Calculated properties

Calculations on Gd2S3-type scandium oxide (No. 62) with HSE06 yield a calculated VBM–CBM gap of 3.97 eV. As measured, Sc2O3 (Ia-3) has a band gap of 5.9 eV (single crystal).

Calculations on Ag2 Hg1 S3 Se1 Si1 (No. 8) with r²SCAN+rVV10 yield an atomic volume of 22.6 Å^3/atom.

Calculations on Ag2 Bi1 K1 S3 (No. 2) with r²SCAN+rVV10 yield a calculated VBM–CBM gap of 1.55 eV.

Calculations on a B-type yttrium oxide(2 0 -1) slab with band alignment in G0W0 (on r²SCAN's bands) yield an ionisation energy of the most stable surface (G₀W₀) of 7.79 eV and a G0W0 electron affinity of 1.52 eV. In experiments on Y2O3 (Ia-3), the electron affinity is 1.84 eV.

Calculations on Be2 Pb1 Zr2 (No. 65) with r2SCAN yield a ΔE_f of -0.32 eV atom⁻¹.

With G0W0 with spin-orbit coupling, we obtain for indium gallium zinc oxide (ZnInGaO4) (No. 160) a calculated VBM–CBM gap of 3.46 eV. Experimentally, ZnInGaO4 (R-3m) has a band gap of 3.27 eV (powder, optical gap).

With r2SCAN, we obtain for the (20-1) surface of Mn3As2 (C2/m) an electron work function of 3.92 eV.

Calculations on As12 Be8 P3 Sb1 Sn8 (No. 5) with r²SCANh yield an atomic volume of 22.0 Å^3/atom.

With HSE06 (on a learned potential's structures, which DFT didn't relax again where its forces were small, with any size correction from that potential's own relaxations, and in HSE06's lattice), we obtain for ilmenite magnesium metastannate a 3D migration barrier of interstitial H (HSE06) of 0.742 eV.

With a fit to the RPA's screening (on r²SCAN's bands), we obtain for monoclinic lanthanum tantalate (No. 14) a range-separation parameter of the model dielectric function of 1.41 Å⁻¹.

With r2SCAN, we obtain for a B11 Ta8(1 1 1) slab (No. 63) a specific surface energy of 2.80 J/m2.

With r2SCAN, we obtain for C14 YRu2 an atomic volume of 17.6 Å^3/atom.

Calculations on Ga1 O2 Sn1 (No. 166) with r2SCAN yield a G of 62 GPa and a Young's modulus (Y) of 163 GPa.

Calculations on P4 Se1 Y5 (No. 71) with r2SCAN yield an atomic volume of 23.1 Å^3/atom.

With derived from HSE06, and from the study of doping limits (r²SCAN, against HSE06's band edges), we obtain for N2 Sr1 Zn2 (No. 164) a width of the Fermi-level window between the doping limits of 1.63 eV.

Calculations on KAg2NbSe4 (Ama2) with r²SCAN+rVV10 yield a calculated smallest valence-to-conduction band separation at the same k-point of 1.60 eV.

With DD-r²SCANH with spin-orbit coupling, we obtain for As1 Au1 O4 (No. 15) an energy by which the lowest direct gap exceeds the band gap with the DD-r2SCANH functional of 0.07 eV.

With r2SCAN, we obtain for Cd8 P32 Si16 Zn7 Zr1 (No. 82) an atomic volume of 20.3 Å^3/atom.

Calculations on YCu5Al7 (Imm2) with r2SCAN yield an atomic volume of 14.6 Å^3/atom.

Calculations on As1 P1 Si1 Zn1 (No. 24) with r²SCAN+rVV10, without spin-orbit coupling, averaged at 300 K, over all directions yield an average effective mass of holes of 0.42 m0.

With r2SCAN, we obtain for Ca3 Ir1 O6 (No. 148) a highest magnetic moment on any atom of 1.21 μB, a saturation magnetization of 0.00 T and an energy advantage of parallel spin alignment over the best alternative arrangement of -23 meV per magnetic atom.

With r2SCAN, we obtain for Fe1 H48 Mn8 Na7 Sr8 (No. 1) a bulk modulus K of 36 GPa.

Calculations on Ge1 N2 Zr4 (No. 63) with r2SCAN yield a net magnetization of 0.00 μB/atom.

Calculations on a (3 2 1)-oriented surface of dinickel boride (Ni2B) (No. 140) (spin polarization neglected) with PBEsol yield a specific surface energy of 2.70 J/m2.

Calculations on La4 S1 Te3 (No. 166) with r2SCAN yield a γ (most stable face and termination) of 0.48 J/m2 and a Φ (lowest-energy face, lowest-energy termination) of 2.65 eV.

Calculations on In7 O32 Re1 V8 (No. 12) with r2SCAN (remark: the magnetic order is undecided) yield a net magnetization of 0.04 μB/atom.

Calculations on gold incorporated on the magnesium sublattice in Mg2 Se1 Te1 (No. 160) with the study of a defect (r²SCAN+rVV10, against HSE06's band edges, with one trapped carrier's self-interaction removed) yield an E_f(defect) at E_F = (E_V + E_C)/2 for the most favorable chemical potentials of 1.06 eV.

With r²SCANh, we obtain for stephanite (Ag5SbS4) a calculated VBM–CBM gap of 1.59 eV. Experimentally, Ag5SbS4 (Cmc21) has a band gap of 1.6 eV (stephanite).

With r2SCAN, we obtain for Fe6 Ge6 Mg1 (No. 191) an atomic volume of 13.8 Å^3/atom. In experiments on it, the volume is 13.76 Å³/atom (diffraction).

Calculations on aluminum fluoride (AlF3) (No. 63) with HSE06 yield a calculated VBM–CBM gap of 10.26 eV. In experiments on AlF3 (R-3c), the band gap is 11.0 eV (approximate value).

Calculations on Cu8 S12 Si3 Zr1 (No. 1) with B3LYP yield a calculated VBM–CBM gap of 2.52 eV.

With a Pourbaix diagram (r²SCAN, with tabulated energies of ions and oxides), we obtain for TaWB (Cmcm) (pH: 7) a Pourbaix decomposition energy at pH 7 and 0 V of 1.95 eV atom⁻¹, a proportion of atoms other than O and H forming aqueous or gaseous species at 0 V and pH 7 of 64 % and a Pilling–Bedworth ratio for the O-containing solids formed at pH 7 and 0 V of 1.4.